Calculated properties

ordered Cd0.5Zn0.5O [P3m1], pressure: 10 GPa; PET-OMAD-S (machine-learned potential); volume per atom: 12.8 Å^3/atom
GeHfRh [P-62m], biaxially strained by +1.5% in the (10-10) plane; PET-OMat-S (machine-learned potential); volume per atom: 16.9 Å^3/atom
O3PbTi [Amm2]; DFT-PBE; volume per atom: 13.1 Å^3/atom; vs lab value: O3PbTi (P4mm): volume = 12.66 Å³/atom (90 K, diffraction)
Mg3SeTe2 [Imm2], biaxially strained by +1.5% in the (010) plane; LAK; volume per atom: 32.3 Å^3/atom
MoSTe [R3m]; r2SCAN+D3(BJ); volume per atom: 21.1 Å^3/atom
B2 AlNi, pressure: 8 GPa; PET-MAD-S 1.6 (machine-learned potential); volume per atom: 11.2 Å^3/atom; vs lab value: AlNi (Pm-3m) at ambient pressure: volume = 11.96 Å³/atom (diffraction)
CNbSiSn [R3m], pressure: 3 GPa; PET-OMat-S (machine-learned potential); volume per atom: 16.7 Å^3/atom
GeO8Zr3 [C222]; MACE-MPA-0+D3(BJ) (machine-learned potential); volume per atom: 13.7 Å^3/atom; vs lab value: GeO8Zr3 (I-42m): volume = 10.91 Å³/atom (diffraction)
hcp Re [P6_3/mmc], pressure: 15 GPa; PET-OMAD-S (machine-learned potential); volume per atom: 13.9 Å^3/atom; vs lab value: Re (P63/mmc) at ambient pressure: volume = 14.71 Å³/atom (diffraction)
Ge4Ta3Zr [Pmm2]; PET-OMat-S (machine-learned potential) (remark: doubtful: it relaxed to a cell whose proportions differ from the given one's by over 8%); volume per atom: 17.7 Å^3/atom
FePdB2 [Imma]; DFT-PBEsol; volume per atom: 8.9 Å^3/atom
CO2 [P4_2/mnm], pressure: 9 GPa; r2SCAN+D3(BJ)-ATM; volume per atom: 7.7 Å^3/atom; vs lab value: CO2 (Pa-3) at ambient pressure: volume = 14.82 Å³/atom (150 K, diffraction)
Al2B2PSb3 [P-6m2]; PBE+D3(BJ); volume per atom: 20.2 Å^3/atom
rocksalt CdTe [Fm-3m]; SevenNet-l3i5 (machine-learned potential); volume per atom: 28.8 Å^3/atom; vs lab value: CdTe (F-43m): volume = 34.01 Å³/atom (diffraction)
BC2Ga2 [I4/mmm]; DFT-PBE; volume per atom: 11.2 Å^3/atom
N3O4Sc3Si2 [I-4m2], pressure: 10 GPa; MACE-MPA-0 (machine-learned potential); volume per atom: 9.4 Å^3/atom
ordered Sn0.5Ge0.4Si0.1 [Cm], +2% [010] uniaxial strain; DFT-PBEsol; volume per atom: 28.3 Å^3/atom
In3O6Sc [R3]; PET-OMat-S (machine-learned potential); volume per atom: 13.0 Å^3/atom
Hg3SSeTe [P3m1], biaxially strained by +0.8% in the (0001) plane; DFT-PBE; volume per atom: 31.8 Å^3/atom
Al2As3Ga4P3 [P1], -2% [010] uniaxial strain; r2SCAN+D3(BJ)-ATM; volume per atom: 21.1 Å^3/atom
LaMn2Si2 [I4/mmm]; MACE-MPA-0 (machine-learned potential); volume per atom: 17.4 Å^3/atom; vs lab value: volume = 17.96 Å³/atom (diffraction)
Al4P3As [Pm]; DFT-PBEsol; volume per atom: 21.1 Å^3/atom
C6Si5V [P-4m2], pressure: 2.5 GPa; DFT-PBE; volume per atom: 10.6 Å^3/atom
ordered W0.25Mo0.75 [P4/mmm]; DFT-PBE; volume per atom: 16.0 Å^3/atom
Cl3In4P3 [P-1], biaxially strained by -1% in the (001) plane; optB88-vdW; volume per atom: 25.4 Å^3/atom
CrO4V [Cmmm]; DFT-PBEsol; volume per atom: 9.5 Å^3/atom; vs lab value: CrO4V (Cmcm): volume = 11.38 Å³/atom (diffraction)
Sb2Se2SnTe2 [R-3m], biaxially strained by +1.6% in the (0001) plane; PET-OMat-S (machine-learned potential); volume per atom: 29.3 Å^3/atom
CuO4SnZn2 [C2/m], biaxially strained by -0.75% in the (001) plane; PET-OMat-S (machine-learned potential); volume per atom: 13.2 Å^3/atom
Se5TaV [I4mm]; DFT-PBE; volume per atom: 37.8 Å^3/atom
Be12Pt [I4/mmm], +1.5% [001] uniaxial strain; DFT-PBE; volume per atom: 8.5 Å^3/atom
zincblende Si0.5Ge0.5 [F-43m]; DFT-PBEsol; volume per atom: 21.9 Å^3/atom
rutile F2Ni [P4_2/mnm]; DFT-PBEsol; volume per atom: 10.9 Å^3/atom; vs lab value: volume = 11.11 Å³/atom (diffraction)